Ga2Nb [#141] by r²SCAN => calculated bandgap energy 0.00 eV
Ca3Cu2Si2 [#71] by r²SCAN => calculated bandgap energy 0.00 eV
ZnMoO4·H2O [#70] by r²SCAN => calculated bandgap energy 4.08 eV
K2O3Pb2 [#199] by HSE06 => calculated bandgap energy 2.34 eV
AgBaBi [#194] by PBE => calculated bandgap energy 0.00 eV
BaClO2Sb [#63] by HSE06 => calculated bandgap energy 4.02 eV
AsNThZn [#186] by HSE06+D3 => calculated bandgap energy 1.58 eV
3R-CS2Ta2 [#166] by r2SCAN+rVV10 => calculated bandgap energy 0.00 eV
DyLuS3 [#62] by HSE06 (remark: 4f levels left out) => calculated bandgap energy 1.42 eV
TmTaO4 [P2/c] by r²SCAN (remark: 4f levels left out) => calculated bandgap energy 4.60 eV
Al2NiRh [#225] by PBE => calculated bandgap energy 0.00 eV
Br2Sr [#62] by HSE06 => calculated bandgap energy 5.59 eV
GeI2 [#148] by DD-r2SCANH with spin-orbit coupling => calculated bandgap energy 2.08 eV [expt.: GeI2 (P-3m1): band gap = 2.59 eV (optical measurement)]
F2Mg [#205] by TASK => calculated bandgap energy 10.80 eV [expt.: F2Mg (P42/mnm): optical gap = 11.8 eV (single crystal, approximate one-photon absorption edge)]
CsScCl2F2 [P4/mmm] by DD-r2SCANH with spin-orbit coupling => calculated bandgap energy 8.44 eV
ILi3O [#63] by DD-r2SCANH with spin-orbit coupling => calculated bandgap energy 5.09 eV